Computed values

r²SCAN run on TiCo₃Al₂ (P4/mmm) finished: total magnetic moment per atom = 0.22 μB/atom
GFN1-xTB (tight binding) run on Ga₄Al₂P₃As₃ (P4̄m2), uniaxially strained by +4.5% along [100], zero transverse strain finished: energy relative to the unstrained structure = 14.67 meV/atom, uniaxial stress σ (positive in tension) = 4.493 GPa
PBEsol+D3(BJ) run on titanium monoselenide (P6₃/mmc), +0.5% [0001] uniaxial strain (remark: without LO-TO splitting) finished: top zone-centre optical mode = 290 cm-1
HSE03 run on NbWGe (P6̄2m) finished: density of electronic states g(E) within roughly 0.2 eV on either side of the Fermi level = 0.280 states/eV per atom
r2SCAN+D3(BJ) run on TaOCl₂Br (C2/m) finished: V/N = 24.1 Å³/atom
r²SCAN run on Rb₃LaF₆ (C2/m) finished: effective mass of electrons = 0.56 m_e
HSE run on Hf₂RuZn (P4/mmm) finished: density of electronic states g(E) within roughly 0.4 eV on either side of the Fermi level = 0.237 states/eV per atom
GGA-PBEsol run on LuY₃Ag₂ (P4/mmm) finished: ρλ perpendicular to the c-axis = 11.50 10⁻¹⁶ Ω m², bulk resistivity × MFP, c direction = 50.42 10⁻¹⁶ Ω m², Poisson's ratio from the Hill-averaged bulk and shear moduli = 0.283, longitudinal wave speed cL in a polycrystal = 3.722 km/s, aggregate shear-wave velocity VS = 2.047 km/s, Debye characteristic temperature from elastic data = 231.8 K
r²SCAN run on Li2ScGaSe4 (I-4) finished: lowest ω_opt(Γ) (< 0 if imaginary) = 70.56 cm-1, average high-frequency dielectric constant = 5.042, directionally averaged long-wavelength refractive index = 2.245, double refraction (ne − no) = 0.072
r²SCAN run on K₂BaSrI₆ (R3) (remark: without LO-TO splitting) finished: top zone-centre optical mode = 118 cm-1
HSE06+D3 run on In₃AlS₆ (Cm), at 6 GPa (remark: doubtful: two programs disagree under rVV10) finished: theoretical direct band gap = 1.411 eV
WC run on CoAl4 (I4/mmm) finished: density of electronic states g(E) within roughly 0.2 eV on either side of the Fermi level = 0.432 states/eV per atom
r²SCAN run on aluminum monotelluride (Fm3̄m), +0.75% [001] uniaxial strain finished: density = 5.129 g/cm^3, mean nearest-neighbour (NN) spacing = 2.916 Å, minimum distance from Al to its nearest neighbors = 2.916 Å, longest Al–X distance (X = first-shell neighbor) = 2.942 Å, average Poisson strain = -0.154 %
rVV10 run on Sc₂CH₂ (P3̄m1) finished: elastic constant C33 = 203.6 GPa, elastic constant C44 = 81.28 GPa, Poisson's ratio from the Hill-averaged bulk and shear moduli = 0.207, longitudinal wave speed cL in a polycrystal = 8.546 km/s, aggregate shear-wave velocity VS = 5.196 km/s, Debye characteristic temperature from elastic data = 770.8 K
SOGGA run on In₃GaAs₂P₂ (Pmm2) finished: ω_max(Γ) of the simulation cell = 333.6 cm-1, ΔE_mix vs. Pmm2 In₃GaP₄ and Pmm2 In₃GaAs₄ = 5.098 meV/atom
rVV10 run on H₄SnP₂F₂ (C2/m) (remark: without LO-TO splitting) finished: top zone-centre optical mode = 2400 cm-1
GGA-PBEsol run on Ga₂Al₂PAs₃ (Fmm2), +1.5% biaxial strain parallel to (001), zero out-of-plane strain finished: lowest ω_opt(Γ) (< 0 if imaginary) = 89.41 cm-1
GGA-PBEsol run on L12 Ni₃Co (Pm3̄m), +0.8% isotropic strain within the (001) plane finished: density of electronic states g(E) within roughly 0.2 eV on either side of the Fermi level = 1.518 states/eV per atom, mean carrier speed at the Fermi energy = 2.201 10⁵ m/s, degree of spin polarisation around EF = -79.01 %, maximum atom-resolved spin moment = 1.709 Bohr magnetons, energy relative to the unstrained structure = 1.337 meV/atom, avg. in-plane stress (+ = tension) = 2.348 GPa [observed: unstrained Ni3Co (alloy, Fm-3m): ordered moment = 1.9 μB (for Co, neutron diffuse scattering)]
r²SCAN run on BaGa2SeSTe2 (Ama2) (remark: doubtful: two programs disagree under PBEsol) finished: average distance d_avg from S to the 2 nearest atoms = 2.308 Å
GGA-PBEsol run on Rb2NaTeH (P4/mmm) finished: effective mass of electrons = 0.40 m_e
HISS run on BaZnAg₃ (I4mm) finished: lowest ω_opt(Γ) (< 0 if imaginary) = 25.94 cm-1
HSE run on NiAs-type niobium monosulfide, +2% [11̄00] uniaxial strain finished: theoretical Eg = 0.00 eV
r²SCAN run on beta-tungsten(VI) oxide (Pbcn), -1% [100] uniaxial strain finished: V/N = 13.5 Å³/atom [observed: unstrained WO3 (P21/c): volume = 13.22 Å³/atom (diffraction)]
r2SCAN+SOC run on LiScAlBiO₆ (R3), +1.5% [11̄00] uniaxial strain finished: V/N = 11.0 Å³/atom